First-principles data

According to LDA, the point defect Sb_Te (site 6 of 7) in triclinic W2Mo2STe7 [#1] (site fraction 1/14) (remark: doubtful) has a computed largest spacing between adjacent energy levels near the Fermi level of 0.505 eV.
In the lab, undoped KAgCdS2 (alloy, P-3m1) shows a band gap of 1.92 eV (diffuse reflectance). According to MS-PBEl, a neutral S interstitial in KAgCdS2 [P2/c] (30-atom cell) has a computed largest spacing between adjacent energy levels near the Fermi level of 2.478 eV and a computed energy gap between occupied and unoccupied states of 2.478 eV.
At the HSE level, tetragonal indium gallium nitride In2GaN3 [#115] shows a computed largest spacing between adjacent energy levels near the Fermi level of 1.043 eV and a computed energy gap between occupied and unoccupied states of 1.043 eV.
According to DD-r²SCANH, cubic zinc hexafluorotitanate [#225] has a computed largest spacing between adjacent energy levels near the Fermi level of 9.493 eV and a computed energy gap between occupied and unoccupied states of 9.493 eV.
According to HSE, the neutral point defect Bi_Ag (site 2 of 2) in rhombohedral lithium silver bismuth chloride LiAg2BiCl6 [#146] (supercell of 30 atoms) has a computed largest spacing between adjacent energy levels near the Fermi level of 2.986 eV and a computed energy gap between occupied and unoccupied states of 2.986 eV.
According to optB86b-vdW, monoclinic magnesium zinc selenide MgZnSe2 [#8] has a computed largest spacing between adjacent energy levels near the Fermi level of 1.769 eV and a computed energy gap between occupied and unoccupied states of 1.769 eV.
At the HSE level, the point defect As_S in a sheet of Hf2SSe3 (As doping level: 12.5%) shows a computed largest spacing between adjacent energy levels near the Fermi level of 1.233 eV and a computed energy gap between occupied and unoccupied states of 0.000 eV.
According to r²SCAN+rVV10, Al substituting for Ge (site 1 of 2) in LaGe2TaO8 [I-4] (1 in 4) has a computed largest spacing between adjacent energy levels near the Fermi level of 3.334 eV and a computed energy gap between occupied and unoccupied states of 0.000 eV.
At the HSE level, the point defect Ga_Sn in tetragonal Sn2Ge5Si5 [#115] (site fraction 1/4) shows a computed largest spacing between adjacent energy levels near the Fermi level of 0.527 eV and a computed energy gap between occupied and unoccupied states of 0.000 eV.
According to GGA-PBEsol, a neutral Ca-on-Mg antisite in Ca2Mg2CuP3 [P63/mmc] (48-atom cell) (remark: doubtful) has a computed largest spacing between adjacent energy levels near the Fermi level of 0.444 eV.
At the optB88-vdW level, the point defect Pb_Ga in orthorhombic barium strontium gallium oxide BaSrGa4O8 [#44] (site fraction 1/8) shows a computed largest spacing between adjacent energy levels near the Fermi level of 1.871 eV and a computed energy gap between occupied and unoccupied states of 0.187 eV.
At the HISS level, tetragonal rubidium iridium oxide Rb3IrO4 [#139] (remark: doubtful) shows a computed largest spacing between adjacent energy levels near the Fermi level of 2.343 eV.